Formula  Symmetry  Method  Mean atomic volume [Å3/atom]  experimental value
monoclinic Au2Ca8Pd  Cm, no. 8  r2SCAN meta-GGA  32.2  -
Rh3Bi2S2  R-3m  r2SCAN meta-GGA  19.3  -
orthorhombic Co3Rh  Pmm2, no. 25  r2SCAN meta-GGA  11.8  -
SbTe2  Cmce  r2SCAN+rVV10  31.5  -
CuV2(NH3)2O6  P2/c  r2SCAN+U  10.2  -
tetragonal BaGe3Pt  I4mm, no. 107  r2SCAN meta-GGA  21.7  volume 21.31 Å³/atom (293 K, diffraction)
Y2NbPd9  P4/mmm  r2SCAN meta-GGA  16.5  -
orthorhombic AgIn5Y6  Cmmm, no. 65  r2SCAN meta-GGA  26.1  -
monoclinic Sb4TaV  Cm, no. 8  r2SCAN meta-GGA  21.8  -
Pt3P2  C2/c  r2SCAN meta-GGA  15.7  -
orthorhombic AlZnZr2  Cmmm, no. 65  r2SCAN meta-GGA  18.8  -
monoclinic CsF6FeSc  C2, no. 5  r2SCAN+U  19.1  -
TlCeZnSe3  Cmcm  r2SCAN+rVV10  28.2  -
tetragonal Ca2LiNSe  P4/mmm, no. 123  r2SCAN meta-GGA  18.4  -
hexagonal Na3O7Si2Yb  P6_3/m, no. 176  r2SCAN meta-GGA  13.3  -
tetragonal As2InPd7  I4/mmm, no. 139  r2SCAN meta-GGA  16.4  -